TiNiSi₄ (R3̄m), +0.75% uniaxial strain parallel to [112̄0]
functional: DFT (PBEsol)
volume: 14.5 Å³/atom

Li₂NaTaS₄ (P4̄2m), ε_biax = +1.5% in the (001) plane
functional: DFT (PBEsol)
volume: 32.1 Å³/atom

shcherbinaite (vanadium(V) oxide)
functional: DFT (PBEsol)
volume: 12.7 Å³/atom
experimental value: volume 12.80 Å³/atom (292 K, diffraction)

Ge₃C (P3m1)
functional: PET-OMAD-S (machine-learned potential)
volume: 18.3 Å³/atom

PbSn₃S₄ (Cmmm)
functional: PET-OMat-S (machine-learned potential)
volume: 25.5 Å³/atom

Pd5SnAs (P4/mmm)
functional: r2SCAN meta-GGA
volume: 16.2 Å³/atom

YCo₂Ag (P4/mmm)
functional: DFT (PBEsol)
volume: 15.3 Å³/atom

SrMg₂H₆ (P3̄1m), ε_biax = -0.75% in the (112̄0) plane
functional: DFT-LDA
volume: 12.2 Å³/atom